formula; space group; case; functional; result; measured
WC-type niobium nitride; -; -; rev-vdW-DF2; "vt (polycrystal) 5.157 km s⁻¹; Debye temperature ΘD from the average sound velocity 764.5 K"; NbN (hexagonal epsilon-NbN, P63/mmc): transverse speed of sound = 4.91 km/s (ceramic, 300 K, ultrasonic interferometry), Debye temperature = 738 K (ceramic, 300 K, from elastic constants, ultrasonic interferometry)
cubic LiZnAuSn; F4̄3m; -; PET-OMat-S (machine-learned potential); E_f -0.2 eV atom⁻¹; -
trigonal ordered Mg₀.₅Zn₀.₅O; P3m1; P3m1 ordering, 50% unlike pairs; rigid-ion Morse (force field); relative energy taking the P3m1 atomic ordering with 33% unlike-species pairs as zero -0.156 meV atom⁻¹; -
tetragonal ordered Hf₀.₇₅Zr₀.₂₅O₂; P4̄m2; +1.6% equibiaxial strain in (100), other strain components zero; AM05; conduction-band effective mass 0.97 m_e; -